- Heusler Rh2MnSn: vdW-DF2 volume 16.8 Å3/atom [measured: volume = 15.27 Å³/atom (diffraction)]
- Th3P4-type La3Se4: HSE06+D3 volume 25.1 Å3/atom [measured: volume = 26.45 Å³/atom (diffraction)]
- sodium ditungstate in #64: DFT (LDA) volume 13.7 Å3/atom [measured: volume = 14.36 Å³/atom (diffraction)]
- SrIn2As2 in #194: DFT-PBEsol volume 27.9 Å3/atom
- CrB-type YSi in Cmcm: DFT-PBEsol volume 21.1 Å3/atom
- alpha-quartz germania: rVV10 volume 13.8 Å3/atom [measured: volume = 13.53 Å³/atom (diffraction)]
- Fe2P-type Pt2Ge: B3LYP volume 16.3 Å3/atom
- zinc chromite in #227: AM05 volume 10.1 Å3/atom [measured: volume = 10.32 Å³/atom (298 K, diffraction)]
- CsCl-type RuGa: optB88-vdW volume 13.9 Å3/atom [measured: volume = 13.64 Å³/atom (diffraction)]
- stannite Cu2ZnGeSe4 in I-42m: rev-vdW-DF2 volume 22.2 Å3/atom [measured: volume = 21.73 Å³/atom (diffraction)]
- kosmochlor (NaCrSi2O6): r2SCAN0 volume 10.3 Å3/atom [measured: volume = 10.46 Å³/atom (diffraction)]
- HoRh2 in #227: r2SCAN0 volume 16.9 Å3/atom [measured: volume = 17.06 Å³/atom (diffraction)]
- sodium magnesium fluoride in #62: optB88-vdW volume 11.4 Å3/atom [measured: volume = 11.15 Å³/atom (25 K, diffraction)]
- ordered GaSn0.5Ge0.5S3 in #43: DFT-r2SCAN volume 24.4 Å3/atom [measured: volume = 23.79 Å³/atom (298 K, diffraction)]
- samaria in #12: optB86b-vdW volume 14.9 Å3/atom [measured: volume = 14.97 Å³/atom (diffraction)]
- B2 TiOs in #221: revPBE volume 15.0 Å3/atom [measured: volume = 14.61 Å³/atom (diffraction)]
- tetragonal cadmium diphosphide: DFT-HSE06 volume 23.4 Å3/atom [measured: volume = 23.04 Å³/atom (diffraction)]
- C15 PrPt2: optB88-vdW volume 20.1 Å3/atom [measured: volume = 19.09 Å³/atom (diffraction)]
- Hf2Au in #139: vdW-DF-cx volume 19.8 Å3/atom [measured: volume = 20.19 Å³/atom (diffraction)]
- GdAg2 in #139: BEEF-vdW volume 23.3 Å3/atom [measured: volume = 21.84 Å³/atom (diffraction)]
- BaGa2Ge2O8 in #14: BLYP volume 16.9 Å3/atom [measured: volume = 15.61 Å³/atom (diffraction)]
- wurtzite zinc sulphide in #186: revTPSS volume 19.8 Å3/atom [measured: volume = 19.81 Å³/atom (diffraction)]
- titanite (calcium titanium silicate) in #15: SCAN volume 11.4 Å3/atom [measured: volume = 11.43 Å³/atom (diffraction)]
- wolframite-type MgWO4 in P2/c: DFT-HSE06 volume 10.9 Å3/atom [measured: volume = 10.98 Å³/atom (diffraction)]
- NaSmP2S6 in #14: HSEsol volume 21.6 Å3/atom [measured: volume = 21.80 Å³/atom (diffraction)]
- KCu4AsS4 in P21: DFT-r2SCAN volume 19.3 Å3/atom [measured: volume = 19.65 Å³/atom (293 K, diffraction)]
- α-tungsten hexachloride: LAK volume 25.9 Å3/atom [measured: volume = 25.50 Å³/atom (diffraction)]
- C15 ErPt2: RPBE volume 19.1 Å3/atom [measured: volume = 18.11 Å³/atom (diffraction)]
- perovskite gadolinium scandate: PBE+D3 volume 12.5 Å3/atom [measured: volume = 12.47 Å³/atom (diffraction)]
- bcc vanadium: r2SCAN+rVV10 volume 13.2 Å3/atom [measured: volume = 13.73 Å³/atom (diffraction)]
- Ba2V2Te2O11 in P21/m: r2SCAN+D3 volume 16.0 Å3/atom [measured: volume = 16.18 Å³/atom (293 K, diffraction)]
- Tl6SI4 in #128: PBE+D3 volume 36.9 Å3/atom [measured: volume = 36.69 Å³/atom (293 K, diffraction)]